crystal, symmetry, system, observed, theory, remark, highest Γ-point phonon frequency [cm^-1]
2H-gallium antimonide, -, +2.25% shear strain between [1-100] and [11-20], "GaSb (F-43m): highest zone-centre phonon 226 cm⁻¹ (by Raman scattering, on a bulk sample)", PET-MAD-S 1.6 (machine-learned potential), without LO-TO splitting, 222
rhombohedral CdMnSe2, R3m, -, -, PBEsol, not the ground state; without LO-TO splitting, 224